Simulation summary

formula, symmetry, method, bulk modulus B0 [GPa], measured
Li2B4O7, I4_1cd, revPBE+D3, 42, -
Fe2As, P4/nmm, "optB86b-vdW, Reuss's bound, as under hydrostatic pressure", 149, bulk modulus 168.6 GPa (high-pressure synchrotron X-ray diffraction)